Simulation summary

When an isolated sheet of Hf<sub>2</sub>SnSO<sub>5</sub> is calculated with GGA-PBEsol (remark: doubtful), the electron affinity χ is 4.48 eV.
When an isolated sheet of In<sub>5</sub>AlTe<sub>6</sub> is calculated with LDA (remark: doubtful), the electron affinity χ is 4.13 eV.
When magnesium germanium diarsenide (0 1 0) [Pna2<sub>1</sub>, #33] (8.4-Å-thick slab) is calculated with SCAN, the electron affinity χ is 4.18 eV.
When calcium bromide chloride (1 1 0) [P2/m, #10] (7.1-Å-thick slab) is calculated with LDA, the electron affinity χ is 2.51 eV.
When chalcopyrite copper indium ditelluride (1 1 0) (4.4-Å-thick slab) is calculated with LDA, the electron affinity χ is 3.99 eV.
We ran TPSS on an isolated sheet of GeSSe [P3m1, #156] (2L) (remark: doubtful) and found that its electron affinity χ is 6.01 eV.
When the (0001) surface of β-Si3N4 [P63/m] (7.3 Å film) is calculated with HSE06@PBE, the electron affinity χ is 3.34 eV. Experimentally, Si3N4 (amorphous) has an electron affinity of 2.1 eV.
We ran revPBE on Si<sub>3</sub>GeSn<sub>2</sub> (1 0 0) [Imm2, #44] (8.2 Å layer with hydrogen surface passivation) and found that its electron affinity χ is 3.50 eV.
We ran r²SCAN+rVV10 on an isolated sheet of chromium phosphorus tetrasulfide [C2/m, #12] (2L) and found that its electron affinity χ is 4.90 eV.
We ran PBE+D3 on the (110) surface of rock-salt RbBr [Fm-3m] (14.5 Å film) and found that its electron affinity χ is 1.65 eV.
When an isolated sheet of SnPtS<sub>2</sub>Se<sub>2</sub> [Pm, #6] (3L) is calculated with LDA (remark: doubtful), the electron affinity χ is 5.63 eV.
We ran GGA-PBEsol on silver monochloride (10-10) [P6<sub>3</sub>mc, #186] (7.3-Å-thick slab) and found that its electron affinity χ is 4.75 eV. Experimentally, AgCl (Fm-3m) has an electron affinity of 3 eV.
We ran LDA on the (110) surface of fluorite CdF2 [Fm-3m] (15.2 Å film) and found that its electron affinity χ is 5.20 eV. In experiments on CdF2 (fluorite, Fm-3m), the electron affinity is 4 eV (single crystal, photoemission yield).
We ran LDA on a sheet of GeP [C2/m] (1 layer) and found that its electron affinity χ is 4.03 eV.
When B<sub>2</sub>Te<sub>5</sub> (1 0 0) [I4/m, #87] (7.6-Å-thick slab) is calculated with GGA-PBEsol, the electron affinity χ is 4.14 eV.
We ran GGA-PBE on the (100) surface of ZrO2 [P42/nmc] (5.4 Å film) and found that its electron affinity χ is 2.31 eV. When ZrO2 (phase not stated) is measured, the electron affinity is 2.5 eV.
We ran PBEsol+D3 on ordered Cd<sub>0.2</sub>Hg<sub>0.8</sub>Te (1 0 0) [I-4m2, #119] (7.1-Å-thick slab) and found that its electron affinity χ is 3.79 eV.
We ran revPBE+D3(BJ) on beta-gallium sesquioxide (1 0 0) [C2/m, #12] (11.9-Å-thick slab) and found that its electron affinity χ is 4.67 eV. As measured, the (100) surface of Ga2O3 (C2/m) has an electron affinity of 4 eV (single crystal, (100) face, photoemission spectroscopy).
We ran LDA on an isolated sheet of SrPbPI [R3m, #160] (1-layer-thick film) (remark: doubtful) and found that its electron affinity χ is 5.23 eV.
When HfSnO<sub>4</sub> (1 0 0) [Cmmm, #65] (6.7-Å-thick slab) is calculated with HSE06@PBE, the electron affinity χ is 5.39 eV.
When scheelite-type lead molybdenum oxide (0 0 1) (12.0-Å-thick slab) is calculated with r²SCAN, the electron affinity χ is 4.35 eV.
We ran GGA-PBEsol on ordered Hf<sub>0.5</sub>Zr<sub>0.5</sub>O<sub>2</sub> (1 0 0) [Pmmn, #59] (7.1-Å-thick slab) and found that its electron affinity χ is 2.35 eV.
We ran revPBE on the (10-10) surface of MgCd2Se3 [P63mc] (7.5 Å film) and found that its electron affinity χ is 4.06 eV.
When an isolated sheet of diantimony tritelluride [Pnma, #62] (2L) is calculated with PBE+D3(BJ), the electron affinity χ is 4.06 eV.